{"formula": "CsTmCdTe3", "sg": "Cmcm, orthorhombic", "xc": "HSE06+D3", "volume per atom [Å^3/atom]": 34.3, "experimental value": "volume = 36.54 Å³/atom (293 K, diffraction)"}
{"formula": "body-centered cubic tungsten", "xc": "revTPSS", "volume per atom [Å^3/atom]": 15.7, "experimental value": "volume = 15.85 Å³/atom (298 K, diffraction)"}